Computed values

formula & space group & case & measured & theory & volume [Å³ per atom] \\
\hline
tetragonal Ruddlesden-Popper Sr$_{3}$Hf$_{2}$O$_{7}$ & - & at 7.5 GPa & - & PET-MAD-S 1.6 (machine-learned potential) & 14.0 \\
BaNa$_{2}$S$_{2}$ & P-3m1 & - & - & PBE+D3(BJ) & 26.9 \\
ordered W$_{0.5}$Mo$_{0.5}$S$_{1.5}$Se$_{0.5}$ & P3m1 & - & - & optB88-vdW & 19.0 \\
ordered PtS$_{0.75}$SeTe$_{0.25}$ & Pm & - & - & rev-vdW-DF2 & 21.5 \\
demicheleite-(Cl) (BiSCl) & Pnma & (001) biaxial strain, ε = +1% & unstrained BiSCl (Pnma): volume 25.79 Å³/atom (diffraction) & r2SCAN+D3(BJ) & 25.9 \\
rock salt HfN & - & - & volume 11.53 Å³/atom (diffraction) & r2SCAN & 11.5 \\
KO3Cl phase II & R3m & - & KO3Cl (P21/m): volume 17.05 Å³/atom (diffraction) & SevenNet-l3i5 (machine-learned potential) & 17.9 \\
tetragonal SrSnO3 & I4/mcm & - & SrSnO3 (Pnma): volume 13.07 Å³/atom (diffraction) & MACE-MPA-0+D3(BJ) (machine-learned potential) & 13.4 \\
Cs$_{2}$FBr & R-3m & - & - & PBE & 38.1 \\
Cd2PI & R3m & -0.75% biaxial strain in the (0001) plane & - & PET-OMat-S+D3(BJ) (machine-learned potential) & 30.9 \\
B6N5P & Cm & - & - & PBE+D3(BJ) & 10.9 \\
Pb2ZrHfO6 & P4/mmm & at 6 GPa & - & PBE & 14.0 \\
TiCo & Pm-3m & - & - & r2SCAN & 13.3 \\
CaAgGe & P-62m & (0001) biaxial strain, ε = +1.5% & - & PBEsol & 21.1 \\
Hg$_{4}$PbSiP$_{4}$ & Amm2 & - & - & PBEsol & 23.2 \\
WAsBr & P63mc & - & - & PBE+D3(BJ) & 19.8 \\